We ran r²SCAN+D3(BJ) on O₃SnSr [No. 74] and found that its calculated bandgap energy is 2.52 eV. Experiment gives O3SnSr (Pnma) a band gap of 3.9 eV (powder, 295 K, UV-Vis-NIR reflectance).
We ran rSCAN on NbSi₆Ta₂ [No. 21] (remark: doubtful: it includes the strain energy of another functional's geometry) and found that its formation energy is -0.48 eV atom⁻¹.
We ran optB88-vdW on Al₂Cu [No. 225] (P = 20 GPa) and found that its volume per atom is 14.1 Å³ per atom. Measurements on Al2Cu (I4/mcm) at ambient pressure find a volume of 14.96 Å³/atom (diffraction).
We ran r²SCAN on Ag₄O₄V [No. 82] (remark: doubtful) and found that its mean density of states in a window of roughly ±0.2 eV centred on E_F is 0.155 states/eV per atom.
When ZrPtS4 [P2/m] is calculated with HSE06@PBE, the calculated minimum direct band gap is 1.672 eV.
When Mg₄O₈SiSn [No. 156] (uniaxial [0001] strain of +1%) is calculated with MACE-MPA-0 (machine-learned potential), the volume per atom is 11.8 Å³ per atom.
When Na₃PSe₃ [No. 198] is calculated with GGA-PBE (remark: doubtful), the hole effective mass m_h* harmonically averaged over directions is 5.820 m₀.
We ran optB86b-vdW on chalcopyrite CdSnP2 [I-42d] (remark: doubtful: it includes the strain energy of another functional's geometry) and found that its formation energy is -0.08 eV atom⁻¹. When it is measured, the formation enthalpy is -89.8 kJ/mol.
When NbO₆RuSr₂ [No. 123] is calculated with PW91, the total magnetic moment per atom is 0.12 μB per atom.
When rutile MgF2 [P42/mnm] (-1.2% biaxial strain in the (001) plane) is calculated with PBE+D3, the ΔE vs. the undeformed cell is 1.774 meV/atom and the ⟨σ_∥⟩ (tension positive) is -2.090 GPa.
We ran DFT-LDA on ordered HgSe₀.₅Te₀.₅ [No. 115] (uniaxial [001] strain of -4.5%) and found that its volume per atom is 30.7 Å³ per atom.
When a two-dimensional crystal of ordered Cd₀.₅Zn₀.₅F₂ is calculated with GGA-PBE, the IP is 8.81 eV.
We ran PET-OMAD-S (machine-learned potential) on Cd₃Ga₂Pt₃ [No. 25] (remark: without LO-TO splitting) and found that its maximum zone-center phonon frequency (no LO-TO splitting) is 207 cm-1.
When SnSi3O8 [P1] (on the lattice of Si3GeO8) is calculated with GGA-PBEsol, the effective mass of electrons is 0.84 m₀.
We ran GGA-PBEsol on ordered AlP₀.₇₅As₀.₂₅ [No. 121] (+0.5% isotropic strain within the (001) plane) and found that its hole effective mass m_h* harmonically averaged over directions is 0.347 m₀, its ΔE vs. the undeformed cell is 0.370 meV/atom and its ⟨σ_∥⟩ (tension positive) is 0.594 GPa.
When w-BN (uniaxial [11-20] strain of -2.4%) is calculated with GGA-PBE, the ΔE vs. the undeformed cell is 10.28 meV/atom and the σ_uniaxial (tensile > 0) is -23.33 GPa.
We ran GGA-PBEsol on Cd₃Pt₃Sn₂ [No. 6] (-1% isotropic strain within the (001) plane) and found that its d_max from Pt to its first coordination shell is 3.541 Å and its out-of-plane strain normal to (001) is 1.944 %.
When Fe2Co3Pt3 [P-4m2] (-0.8% biaxial strain in the (001) plane) is calculated with GGA-PBE, the a-axis lattice constant is 3.713 Å, the unit cell dimension c is 7.560 Å, the mass per unit volume is 13.93 g/cc, the mean nearest-neighbour (NN) spacing is 2.602 Å, the shortest bond length from Fe to its first coordination sphere is 2.592 Å and the d_max from Fe to its first coordination shell is 2.707 Å.
When O₃Y₂ [No. 167] (in the In₂O₃ lattice) is calculated with GGA-PBEsol (remark: without LO-TO splitting), the maximum zone-center phonon frequency (no LO-TO splitting) is 669 cm-1. As measured, unstrained O3Y2 (Ia-3) has a highest zone-centre phonon of 592 cm⁻¹ (powder, Raman).
We ran GGA-PBEsol on MoSb [No. 194] (in the CrSb lattice) and found that its total magnetic moment per atom is 0.00 μB per atom.
We ran PET-OMat-S (machine-learned potential) on HfZrVN3 [P3m1] and found that its elastic stiffness c44 is 167.1 GPa, its maximum zone-centre vibrational frequency of the computational cell is 546.1 cm-1, its VRH Poisson's ratio is 0.262, its polycrystalline longitudinal sound velocity is 6.679 km/s, its v_t (polycrystal) is 3.794 km/s and its Debye temperature from elastic wave velocities is 565.2 K.
We ran PBE+D3(BJ) on WMo3S7Se [P3m1] (-4.5% uniaxial strain along [1-100]) and found that its a-axis lattice constant is 3.068 Å, its unit cell dimension c is 24.46 Å, its mass per unit volume is 6.276 g/cc, its mean nearest-neighbour (NN) spacing is 2.378 Å, its shortest bond length from S to its first coordination sphere is 2.361 Å and its d_max from S to its first coordination shell is 2.412 Å.
We ran PBE+D3(BJ) on AlCl₄Cu [No. 10] and found that its mass per unit volume is 3.091 g/cc, its mean nearest-neighbour (NN) spacing is 2.349 Å, its a-axis lattice constant is 5.769 Å, its unit cell dimension b is 3.463 Å, its unit cell dimension c is 6.251 Å and its cell angle beta (conventional cell) is 92.08 deg.
When Fe₂Th [No. 227] (P = 3 GPa) is calculated with r²SCAN, the mean density of states in a window of roughly ±0.2 eV centred on E_F is 1.108 states/eV per atom, the spin polarization P close to the Fermi level is -35.34 % and the maximum spin magnetic moment on a single atom is 2.448 μ_B.